Calculated properties

With MACE-MPA-0 (machine-learned potential), we obtain for PdNi7 (space group P2/m) (-1.5% biaxial strain in the (001) plane) an atomic volume of 11 Å³ per atom. With PET-MAD-S 1.6 (machine-learned potential), we obtain for WHfO4 (space group No. 119) (at 5 GPa) an atomic volume of 12 Å³ per atom. With GGA-PBE, we obtain for Ta2NbMoCo8 (space group P3m1) (+2.4% biaxial strain in the (0001) plane) an atomic volume of 13 Å³ per atom. With GGA-PBEsol, we obtain for AgCuNiSn (space group No. 160) (at 5 GPa) an atomic volume of 14 Å³ per atom. Calculations on cadmium telluride with PET-OMAD-S (machine-learned potential) yield an atomic volume of 34 Å³ per atom. Experimentally, it has a volume of 34.01 Å³/atom (diffraction). Calculations on AlBN2 (space group No. 156) (-3% biaxial strain in the (0001) plane) with GGA-PBEsol yield an atomic volume of 8 Å³ per atom. Calculations on NbMoGe2Si2 (space group No. 22) with PET-OMat-S (machine-learned potential) yield an atomic volume of 15 Å³ per atom. With PBE+D3(BJ), we obtain for InGa3Se4 (space group P3m1) an atomic volume of 26 Å³ per atom.